PtSSe (P2₁/m) | LDA | volume 18.2 Å³ per atom
corundum-type titanium(III) oxide, uniaxially strained by +1.5% along [0001] | GFN1-xTB (tight binding) | calculated band gap 0.00 eV; vs experiment: unstrained Ti2O3 (R-3c): band gap 0.1 eV
AgCuAsS₃ (Cc) | GGA-PBE | volume 20.8 Å³ per atom
BaAg₂SnS₄ (barium silver tin sulfide) (I222), +6.75% [100]/[010] shear strain | revPBE | hole mass (harmonic mean over directions) 0.514 m_e | energy relative to the unstrained cell 5.678 meV/atom | shear stress 0.935 GPa
GaVSe₄ (gallium vanadium selenide) (Cmmm) | GGA-PBEsol | density of states within about 0.2 eV of the Fermi level 0.564 states/eV per atom | largest spin moment on one atom 0.346 μB
Li4YTaO6 (C2) | HSE06@PBE | calculated smallest direct gap 5.884 eV
MoSeS (molybdenum sulfide selenide) (P3̄m1), uniaxially strained by -0.5% along [112̄0] | r2SCAN+D3(BJ) | calculated band gap 0.70 eV; vs experiment: MoSeS (Janus 1H monolayer, P3m1): optical gap 1.75 eV (monolayer, 77 K, photoluminescence)
Pb₃ZrTi₂O₉ (lead zirconium titanium oxide) (Pmm2) | vdW-DF (remark: doubtful: it includes the strain energy of another functional's geometry) | formation energy -2.60 eV per atom
wurtzite aluminum nitride, cell parameters taken from GaN | PET-OMAD-S (machine-learned potential) | bulk modulus 140 GPa; vs experiment: unstrained AlN (P63mc): bulk modulus 201 GPa
ScIn2Mn3O9 (P-3c1) | PBE+U | largest spin moment on one atom 3.840 μB
ZrPdS₄ (zirconium palladium sulfide) (P2/m), +2.4% biaxial strain in (100), no Poisson relaxation | r2SCAN+rVV10 | lowest optical phonon at the zone centre (negative if imaginary) -65.05 cm⁻¹
SnMgO₂ (tin magnesium oxide) (P2₁/m), biaxial ε∥ = -1.5%, (001) plane | GGA-PBEsol | electron effective mass 0.60 electron masses
Lu₃CrO₆ (lutetium chromium oxide) (Cmc2₁) | r²SCAN | largest spin moment on one atom 2.830 μB
intermetallic RePtNiGa (F4̄3m) | MACE-MPA-0 (machine-learned potential) (remark: not the ground state) | volume 14.3 Å³ per atom
CaCu5-type SrCu₅ | vdW-DF-cx (remark: doubtful) | density of states at the Fermi level 0.489 states/eV per atom
In₂Ga₂P₃As (R3m), uniaxially strained by +3% along [0001] | r²SCAN | lattice constant a 4.022 Å | lattice constant c 41.13 Å | density 4.642 g/cm³ | mean distance to the nearest neighbour 2.476 Å | shortest distance from Ga to its first shell of neighbours 2.407 Å | longest distance from Ga to its first shell of neighbours 2.483 Å